DFT results

Crystal	Space group	Method	Result	measured
trigonal Ti4CuAl3	#156	SevenNet-l3i5 (machine-learned potential)	c44 32.04 GPa; VRH Poisson's ratio 0.414; polycrystalline longitudinal sound velocity 5.436 km s⁻¹; S-wave velocity of the polycrystalline material 2.084 km s⁻¹; θD from elastic constants 277.4 K	-
trigonal Hg4Zn4S7Se	#156	DFT-PBEsol	c44 18.16 GPa; VRH Poisson's ratio 0.353; polycrystalline longitudinal sound velocity 3.836 km s⁻¹; S-wave velocity of the polycrystalline material 1.828 km s⁻¹; θD from elastic constants 216.8 K	-
tetragonal Al8As7Sb	#115	GFN1-xTB (tight binding)	c44 35.84 GPa; VRH Poisson's ratio 0.329; HV (empirical estimate) 3.951 GPa; polycrystalline longitudinal sound velocity 5.041 km s⁻¹; S-wave velocity of the polycrystalline material 2.543 km s⁻¹; θD from elastic constants 302.4 K	-
tetragonal Hg4S2SeTe	#121	PET-MAD-S 1.6 (machine-learned potential)	c44 19.59 GPa; VRH Poisson's ratio 0.375; polycrystalline longitudinal sound velocity 2.937 km s⁻¹; S-wave velocity of the polycrystalline material 1.315 km s⁻¹; θD from elastic constants 143.3 K	-
tetragonal Nb4GaSi	#97	MACE-MPA-0 (machine-learned potential)	c44 115.7 GPa; VRH Poisson's ratio 0.313; polycrystalline longitudinal sound velocity 6.713 km s⁻¹; S-wave velocity of the polycrystalline material 3.501 km s⁻¹; θD from elastic constants 455.4 K	-
tetragonal WAuNi2	#119	MACE-MPA-0 (machine-learned potential)	c44 110.8 GPa; VRH Poisson's ratio 0.359	-
rhombohedral Sn2GeSi5	#160	DFT-PBEsol	c44 38.28 GPa; VRH Poisson's ratio 0.264; HV (empirical estimate) 5.984 GPa; polycrystalline longitudinal sound velocity 5.585 km s⁻¹; S-wave velocity of the polycrystalline material 3.164 km s⁻¹; θD from elastic constants 365.1 K	-
InN	-	DFT-r2SCAN	c44 50.84 GPa; VRH Poisson's ratio 0.321; polycrystalline longitudinal sound velocity 5.611 km s⁻¹; S-wave velocity of the polycrystalline material 2.882 km s⁻¹; θD from elastic constants 384.3 K	Debye temperature = 660 K (298 K); InN (P63mc): C44 = 55 GPa (film, grazing-incidence inelastic x-ray scattering)